DFT results

RPBE run on Be₃Cu₂₉Ge₄(001) slab in Cm finished: adsorption energy of atomic chlorine at the GGA-RPBE level = -1.11 eV, DFT-RPBE OH adsorption energy = -1.51 eV, DFT-RPBE adsorption energy of atomic chlorine minus that of OH = 0.40 eV
r2SCAN+rVV10 run on Ag₄SbTe in R3m finished: computed bandgap energy = 0.0 eV
DFT-r2SCAN run on Zn2SnSiP4 in I-4, neutral Zn vacancy finished: total magnetic moment change ΔM upon vacancy formation = 1.55 μB
a hybrid's calculation of manganese's light (HSE06 ΔSCF on r2SCAN+U's structure, scaled to measurement) run on ScBe₃Zn₃Mg₂LiSe₁₀ in Pm, ion: Mn2+ finished: Mn²⁺ emission energy = 1.76 eV
DFT-r2SCAN run on RhNb in P4/mmm finished: E_form = -0.5 eV/atom
DFT-r2SCAN run on TiScCN in P4/mmm finished: net magnetization = 0.0 Bohr magnetons per atom
r2SCAN+rVV10 run on Li3GaAl2As2Te2Br2 in P-4m2 finished: mean atomic volume = 25 Å³ per atom
r2SCAN+rVV10 run on La27AcAs26 in Pm-3m, no spin finished: volumetric mass density = 6.96 g cm⁻³, cohesive energy = 5.09 eV/atom, D(E_F) = 0.48 per eV per atom
DFT-r2SCAN run on HfGeO4 in I41/a, (001) surface finished: ionization potential = 7.9 eV
B3LYP run on Sn₁₆HfCa₁₅O₄₈ in R3 finished: E_form = -2.4 eV/atom
the study of adsorption in HSE06 (starting from r2SCAN's structures) run on HfZnCu₂S₄(001) slab in I-42m finished: H adsorption energy (HSE06) = 1.35 eV
DFT-r2SCAN run on ordered Ge₀.₇₅Si₀.₂₅O₂ in P2₁/c finished: optical dielectric constant calculated with r2SCAN = 3.80
r2SCAN+U+rVV10 run on Mo₂Ni₅TeO₁₄ in R3 finished: mean atomic volume = 12 Å³ per atom
DFT-r2SCAN run on inverse perovskite SnLa₃N finished: E_form = -1.1 eV/atom
RPBE run on MnFeB in Fmmm, (131) surface (remark: on (131), next to Fe and Mn) finished: RPBE activation energy for N₂ dissociation from the gas phase = 0.52 eV, RPBE activation energy for N₂* dissociation = 1.21 eV, E_ads(dissociated N₂, adjacent fragments, RPBE) = -0.78 eV
DFT-r2SCAN run on antiperovskite ZnCo₃N finished: largest atom-resolved magnetic moment = 1.18 μB, net magnetization = 0.81 T, magnitude of the spin polarization at the Fermi level = 35 %, energy by which FM order is favored over the best competing order = 41.7 meV per magnetic atom